crystal	space group	system	functional	result	observed
Fe4Ni15Zn intermetallic	#123	-	r2SCAN	net magnetic moment 1.1 μB per atom	-
copper zinc gallium telluride (CuZn2GaTe4)	#121	-	r2SCAN	shear modulus 27 GPa; Young's modulus 68 GPa	-
magnesium mercury lead arsenide (MgHgPb2As4)	#82	-	r2SCAN+rVV10	density 6.67 g/cm³; energy above competing phases 162 meV/atom; cohesive energy 2.69 eV/atom; states at Fermi level 0.01 per eV per atom	-
sodium iron oxide (NaFeO2)	#92	-	r2SCAN+U	net magnetic moment 0.0 μB per atom	NaFeO2 (R-3m): saturation moment per atom 1.25 μB (in a saturating field, pulsed-field magnetization to 25 T)
PtC8S4F12	#14	-	r2SCAN+D4	shear modulus 5 GPa; Young's modulus 12 GPa	-
Mn3Fe4 intermetallic	#139	(105) surface	r2SCAN	surface energy 2.2 J/m²	-
bismuth indium sulfide (BiInS3)	#11	-	G₀W₀@HSE06	least direct gap by G0W0 from HSE06 2.37 eV; excess of the least direct gap over the band gap by G0W0 from HSE06 0.20 eV	BiInS3 (Pnma): band gap 1.3 eV (film, 500 nm, optical absorption)
Ba4BiSbO	#107	-	r2SCAN+rVV10	calculated band gap 0.9 eV	-